First-principles data

Compound, Space group, System, Functional, Result, observed
η-AuSn4, Ccce, -, DFT (PBE), lattice parameter a 6.670 Å; lattice constant b 11.96 Å; lattice parameter c 6.555 Å; mass density 8.534 g/cm^3; avg. NN distance r_NN 2.906 Å; minimum first-shell coordination distance d_min of Sn 2.906 Å, "a = 6.516 Å (298 K, Bond X-ray diffractometry, on the paper's own axes); AuSn4 (η, PtSn4 type, Aea2): density = 9.2 g/cm³"
tetragonal ordered Sn0.5Si0.5O2, I-4, -, DFT (PBEsol), lattice parameter a 5.259 Å; lattice parameter c 7.736 Å; mass density 3.273 g/cm^3; avg. NN distance r_NN 1.684 Å, -
SnGeSSe3, -, sheet, DFT (PBEsol), lattice parameter a 3.654 Å; lattice constant b 6.322 Å; avg. NN distance r_NN 2.525 Å; out-of-plane distance between the outermost atoms 3.092 Å, -
orthorhombic TiFe3B4 (titanium iron boride), Cmcm, -, DFT (PBE), lattice parameter a 2.888 Å; lattice constant b 10.63 Å; lattice parameter c 8.976 Å, -